According to LDA, monoclinic InGa2Al2P5 in Cm, no. 8 has a cell volume per atom of 21.0 Å³ per atom.
At the PBE+D3(BJ) level, hexagonal Ga2TeS in P-6m2, no. 187 (ε_biax = +1.5% in the (0001) plane, all other strains zero) shows an average nearest-neighbor distance of 2.488 Å, a shortest S–neighbor distance in the first coordination shell of 2.442 Å and a first-shell S bond distance (max.) of 2.442 Å.
At the SCAN level, hexagonal Li6CTe in P-6m2, no. 187 shows a formation energy of -0.17 eV/atom.
According to GFN1-xTB (tight binding), rhombohedral Ga3Al2As4Sb in R3m, no. 160 has an incompressibility of 60 GPa.
According to PBEsol, orthorhombic ZrTaTi2Si4 in Pmmm, no. 47 has a cell volume per atom of 15.3 Å³ per atom.
At the SevenNet-0 (machine-learned potential) level, rhombohedral Sb in R-3m (+2% biaxial strain in the (0001) plane, other dimensions held) shows a lowest q = 0 optical phonon frequency ν_opt (minus sign if imaginary) of 90.19 cm^-1.
According to LDA, AuCu3-type ScPd3 has a cell volume per atom of 14.9 Å³ per atom. In experiments on it, the volume is 15.79 Å³/atom (diffraction).
According to PBEsol, In2AlPSb2 in I-4m2 (on the lattice of In2AlAsSb2) has a C44 of 32.83 GPa, a Hill-averaged Poisson ratio of 0.257, a longitudinal wave velocity of the polycrystalline aggregate of 4.057 km s⁻¹, a transverse elastic wave velocity in the polycrystal of 2.321 km s⁻¹ and a θD from elastic constants of 245.4 K.
At the PBE level, monoclinic CdZn5O6 in Cm, no. 8 (ε_biax = -4.5% in the (010) plane, all other strains zero) shows a calculated bandgap of 0.51 eV.
According to PBEsol, monoclinic Pb3Zr2SnO9 in Pm, no. 6 (remark: doubtful: it relaxed to a cell whose proportions differ from the given one's by over 8%) has a calculated lowest direct bandgap of 2.849 eV.
At the r2SCAN level, rhombohedral Sc2InGaO6 in R3, no. 146 ((0001) in-plane biaxial strain of +0.5%) shows a cell volume per atom of 11.6 Å³ per atom.
At the PBE level, gamma-TiCu (remark: without LO-TO splitting) shows a maximum zone-center phonon frequency (no LO-TO splitting) of 300 cm^-1.
At the PET-MAD-S 1.6+D3(BJ) (machine-learned potential) level, monoclinic In3Ga3N4Sb2 in Cm, no. 8 (remark: without LO-TO splitting) shows a maximum zone-center phonon frequency (no LO-TO splitting) of 619 cm^-1.
At the PBE level, monoclinic SnSi7C8 in Cm, no. 8 (uniaxial ε_[001] = -4.5%, ε⊥ = 0) shows an average nearest-neighbor distance of 1.872 Å, a shortest Si–neighbor distance in the first coordination shell of 1.799 Å and a first-shell Si bond distance (max.) of 1.961 Å.
According to LDA, trigonal GaAlN2 in P3m1, no. 156 ((11-20) in-plane biaxial strain of -1.5%) has a cell volume per atom of 10.5 Å³ per atom.
According to SevenNet-0 (machine-learned potential), B2 VMn has a cell volume per atom of 11.9 Å³ per atom. When VMn (Pm-3m) is measured, the volume is 12.19 Å³/atom (diffraction).